First-principles data

Calculations on SrHBr3 (Pna21) with r2SCAN+rVV10 yield an E_f of -1.53 eV per atom.

With r2SCAN, we obtain for Sc4GeS2 (Cmcm, No. 63) a modulus of rigidity (G) of 52.2 GPa, an elastic modulus (E) of 132 GPa, a Poisson's coefficient ν of 0.27, a density ρ of 3.87 g/cm³, a bulk modulus under hydrostatic loading of 94.6 GPa and a universal anisotropy index A^U of 0.39.

Calculations on BaMg2Ag4Zn (R-3m) with r2SCAN yield a magnitude of CQ(Mg) of 5.70 MHz, a maximum magnesium nuclear quadrupole resonance (NQR) frequency of 1.71 MHz, a zinc electric field gradient (Vzz) of 0.71 ×10²¹ V/m², an EFG asymmetry parameter η at the Zn site of 0.00, a magnitude of CQ(Zn) of 2.10 MHz and a maximum zinc nuclear quadrupole resonance (NQR) frequency of 0.630 MHz.

With r2SCAN, we obtain for Mg3Au2Zn9 (Immm, No. 71) a ρλ product along the least favorable axis of 15.1 ×10⁻¹⁶ Ω m².

With r2SCAN, we obtain for Ta2Al3 (Fdd2) a reflectivity at 450 nm of 48 %, a reflectivity at 550 nm of 48 %, a reflectivity at 633 nm of 48 % and a reflectivity at 650 nm of 48 %.

With r2SCAN, we obtain for V2CoIrSi2 (Pm, No. 6) a 44 component of the elastic stiffness tensor in Voigt notation of 94.5 GPa, a 55 component of the elastic stiffness tensor in Voigt notation of 93.3 GPa, a 66 component of the elastic stiffness tensor in Voigt notation of 102 GPa, a 15 component of the elastic stiffness tensor in Voigt notation of -16.1 GPa, a 25 component of the elastic stiffness tensor in Voigt notation of 20.2 GPa and a 35 component of the elastic stiffness tensor in Voigt notation of 3.1 GPa.

Calculations on NaGaO2 (sodium gallate) (Pbca, No. 61) with r2SCAN yield a ⟨q_Bader⟩(Na) of 0.88 e, a ⟨q_Bader⟩(Ga) of 1.90 e and a ⟨q_Bader⟩(O) of -1.39 e.

With r2SCAN+rVV10, we obtain for Cs4Ge(P2S6)2 (C2/c, No. 15) a mean Bader basin volume V_Bader of Cs of 37.6 Å3, a mean Bader basin volume V_Bader of Ge of 12.6 Å3, a mean Bader basin volume V_Bader of P of 10.7 Å3 and a mean Bader basin volume V_Bader of S of 33.7 Å3.

Calculations on Na4CdSi2Se6 (C2) with HSE06 yield a calculated minimum vertical gap between the valence and conduction bands of 3.41 eV and a calculated band gap with SOC of 3.17 eV.

With r2SCAN, we obtain for La2Ga2Ge (Cmcm) a ρλ product along the least favorable axis of 225 ×10⁻¹⁶ Ω m².

Calculations on C11H16O3 (C2221, No. 20) with r2SCAN+rVV10 shifted to the HSE06 gap yield a n(0) of 1.62, an ε∞ of 2.63, a refractive index at 589 nm of 1.64, a long-wavelength birefringence of 0.072, a Δn(589 nm) of 0.075 and a constringence of 73.

Calculations on C12H12AgK5N2O22S4 (P-1) with r2SCAN+rVV10 yield a modulus of rigidity (G) of 13.2 GPa, an elastic modulus (E) of 34.6 GPa, a Poisson's coefficient ν of 0.31, a density ρ of 2.41 g/cm³, a bulk modulus under hydrostatic loading of 27.9 GPa and a universal anisotropy index A^U of 1.2.

Calculations on Cs3K2VF9 (C2/m, No. 12) with r2SCAN+U yield a local magnetic moment on V of 0.79 Bohr magnetons.

Calculations on orthorhombic silicon disulfide (Ibam, No. 72) with r2SCAN+rVV10 yield a 44 component of the elastic stiffness tensor in Voigt notation of 5.8 GPa, a 55 component of the elastic stiffness tensor in Voigt notation of 1.0 GPa and a 66 component of the elastic stiffness tensor in Voigt notation of 10.8 GPa.

Calculations on C15 EuPt2 with r2SCAN yield a local magnetic moment on Eu of 6.82 Bohr magnetons and a local magnetic moment on Pt of -0.04 Bohr magnetons. Measurements on it find an ordered moment of 7 μB (single crystal, for Eu, magnetization).

With r2SCAN, we obtain for ZrNi5Al4 (P4/mmm, No. 123) a ρλ product along the least favorable axis of 12.5 ×10⁻¹⁶ Ω m² and a degree of spin polarization of the current of 4 %.